DFT results

SnMoS4 in No. 10
functional: DFT-LDA
volume: 19.2 Å³ per atom

CuZrTeO6 in No. 102
functional: GGA-PBEsol
volume: 11.7 Å³ per atom

GaBi5 in No. 189
functional: GGA-PBE
volume: 31.0 Å³ per atom

La2Co3 in No. 64, biaxially strained by -1% in the (001) plane
functional: PET-OMat-S (machine-learned potential)
volume: 18.9 Å³ per atom
expt.: unstrained La2Co3 (Cmce): volume 19.59 Å³/atom (diffraction)

GeSb2Te4 in I-4m2, at 1 GPa
functional: MACE-MPA-0 (machine-learned potential)
volume: 31.3 Å³ per atom

diamond cubic Si in No. 227
functional: GGA-PBEsol
volume: 20.1 Å³ per atom
expt.: volume 20.02 Å³/atom (diffraction)

Ti3Co3Si2Ge in No. 174
functional: GGA-PBEsol
volume: 12.8 Å³ per atom

MnCoFe6 in No. 25, external pressure of 4 GPa
functional: MEAM (force field)
volume: 11.5 Å³ per atom

WC-type NbN in No. 187
functional: GGA-PBE
volume: 10.9 Å³ per atom
expt.: volume 10.44 Å³/atom (diffraction)

CoNiCu in No. 107, +0.5% uniaxial strain parallel to [110]
functional: PET-OMat-S (machine-learned potential)
volume: 11.2 Å³ per atom

HfZrC2 in No. 166, biaxially strained by +1% in the (0001) plane
functional: GGA-PBE
volume: 13.0 Å³ per atom

rock-salt VC in Fm-3m, +1% biaxial strain in the (001) plane
functional: r²SCAN
volume: 9.1 Å³ per atom
expt.: unstrained VC (Fm-3m): volume 9.14 Å³/atom (diffraction)

Y2O3 in No. 134
functional: SevenNet-l3i5 (machine-learned potential)
volume: 15.4 Å³ per atom
expt.: Y2O3 (Ia-3): volume 15.07 Å³/atom (298 K, diffraction)

WReSe4 in No. 187
functional: PBE+D3(BJ)
volume: 19.5 Å³ per atom

CoS in No. 194, external pressure of 2 GPa
functional: GGA-PBE
volume: 12.3 Å³ per atom
expt.: CoS (P63/mmc) at ambient pressure: volume 12.66 Å³/atom (diffraction)

MgZn3S4 in No. 215, biaxially strained by -1.5% in the (111) plane
functional: GGA-PBE
volume: 20.5 Å³ per atom

Ba2SbVO6 in No. 225
functional: GGA-PBE
remark: doubtful
volume: 14.8 Å³ per atom

Ti3VO8 in No. 71
functional: GGA-PBEsol
volume: 10.2 Å³ per atom

Ti4CN3 in No. 12, biaxially strained by +1.2% in the (001) plane
functional: GGA-PBEsol
volume: 9.6 Å³ per atom

Zr5CuSn3 in No. 193, +1.5% uniaxial strain parallel to [0001]
functional: r²SCAN
volume: 21.3 Å³ per atom

Ga in I-43d, +1% biaxial strain in the (111) plane
functional: PET-OMAD-S (machine-learned potential)
volume: 17.6 Å³ per atom
expt.: unstrained Ga (Cmcm): volume 18.68 Å³/atom (257 K, diffraction)

Ruddlesden–Popper KLaTiO4
functional: PET-OMat-S (machine-learned potential)
volume: 14.6 Å³ per atom
expt.: volume 14.20 Å³/atom (298 K, diffraction)

KCo2Hg9 in P6/mmm, -1% uniaxial strain along [1-100]
functional: PET-OMat-S (machine-learned potential)
volume: 25.0 Å³ per atom

InS in No. 187
functional: PBE+D3(BJ)
volume: 26.2 Å³ per atom
expt.: InS (Pnnm): volume 23.29 Å³/atom (diffraction)

Pd4GeSi in No. 59, external pressure of 6 GPa
functional: GGA-PBE
volume: 14.4 Å³ per atom

CsCuBr3 in No. 20, biaxially strained by -0.5% in the (010) plane
functional: r²SCAN
volume: 31.2 Å³ per atom
expt.: unstrained CsCuBr3 (C2221): volume 30.98 Å³/atom (diffraction)

InGaO3 in No. 155
functional: GGA-PBEsol
volume: 11.2 Å³ per atom
expt.: InGaO3 (P63/mmc): volume 11.42 Å³/atom (diffraction)

C14 Laves phase TiFe2 in No. 194
functional: GGA-PBE
volume: 12.8 Å³ per atom
expt.: volume 13.00 Å³/atom (diffraction)

Si4Ge2CSn in P3m1, P3m1 order with 27% unlike pairs
functional: PET-MAD-S 1.6 (machine-learned potential)
volume: 19.7 Å³ per atom

HfZrSnTe6 in No. 156
functional: DFT-LDA
volume: 29.1 Å³ per atom

CsAgO in I4/mmm, started as I-4m2
functional: GGA-PBEsol
volume: 26.3 Å³ per atom
expt.: volume 26.96 Å³/atom (diffraction)

SiO2 in No. 20, biaxially strained by -3% in the (100) plane
functional: GGA-PBEsol
volume: 14.3 Å³ per atom
expt.: unstrained SiO2 (C2221): volume 15.08 Å³/atom (diffraction)